Task: estimate the HSE06+D3 result for PbSbO<sub>2</sub>Cl [Cmcm].
Answer: computed band gap 2.75 eV

Q: What does r2SCAN+rVV10 give for NiMn<sub>2</sub>Cr<sub>2</sub>Se<sub>6</sub> [P-3m1] (remark: the magnetic order is undecided)?
A: The largest atomic magnetic moment is 4.29 Bohr magnetons, the magnetization is 0.77 T and the modulus of the electron spin polarization P(E<sub>F</sub>) is 100 %.

Q: What does r2SCAN+U give for NiOsO4 [I41md]?
A: The V/N is 10.4 Å³ per atom.

Q: What does r²SCAN give for KGa<sub>2</sub>F<sub>7</sub> [I4/mmm]?
A: The volumetric mass density is 4.56 g/cm³ and the atomization energy per atom is 4.10 eV per atom.

Task: estimate the HSE06 result for HgAl2CrF8 [Cmmm].
Answer: formation energy per atom -3.13 eV per atom

Experimentally, BaSF (C2/m) has a band gap of 2.7 eV (optical reflectance).
Q: What does HSE06 give for BaSF [C2/m]?
A: The computed band gap is 3.64 eV.

Task: estimate the r2SCAN+rVV10 result for Re<sub>3</sub>SiAs<sub>6</sub> [I4/mmm].
Answer: volumetric mass density 10.44 g/cm³, E<sub>hull</sub> (compound itself excluded from the hull) 15 meV atom⁻¹ and atomization energy per atom 4.86 eV per atom

Q: What does the Bethe-Salpeter equation (on r2SCAN's bands) give for MgSiF6 [P312] (gap: G0W0)?
A: The BSE binding energy of the lowest singlet exciton is 1.876 eV, the splitting between the lowest singlet and the lowest bright exciton is 0.000 meV, the total oscillator strength density of the lowest-lying bright exciton is 0.13 per nm³, the first bright exciton's oscillator strength in its most strongly absorbed polarisation is 0.2 per nm³ and the energy of the lowest singlet exciton relative to the lowest triplet is 336.4 meV.

Experiment gives MnSO4 (Cmcm) an ordered moment of 4.8 μB (for Mn, at 4.2 K, by neutron diffraction, on a polycrystal).
Task: estimate the GGA-PBE result for MnSO<sub>4</sub> [Cmcm].
Answer: largest atomic magnetic moment 4.11 Bohr magnetons, magnetization 0.00 T and energy gain of the FM state over the most stable alternative spin configuration -19 meV per magnetic atom

Task: estimate the r2SCAN+D4 result for ArCuSe [P4/nmm].
Answer: volumetric mass density 3.89 g/cm³ and DOS at E<sub>F</sub> 0.39 per eV per atom

Task: estimate the GGA-PBE result for Hf<sub>2</sub>WO<sub>7</sub> [C222<sub>1</sub>].
Answer: formation energy per atom -2.92 eV per atom

Q: What does r²SCAN give for RbRhF<sub>3</sub> [Pm-3m]?
A: The largest atomic magnetic moment is 0.81 Bohr magnetons, the magnetization is 0.15 T and the modulus of the electron spin polarization P(E<sub>F</sub>) is 100 %.

Q: What does r2SCAN+rVV10 give for PtAu<sub>2</sub>Br<sub>6</sub> [C2/m]?
A: The V/N is 28.9 Å³ per atom.

Q: What does r²SCAN give for BeP2O6 [P43212]?
A: The magnetization M is 0.00 μ_B/atom.

Q: What does r²SCAN give for Ba2Fe3O6Te [I4/mmm]?
A: The formation energy per atom is -2.09 eV per atom.

Q: What does HSE06 give for B2AsN [I-42d]?
A: The computed band gap is 2.97 eV.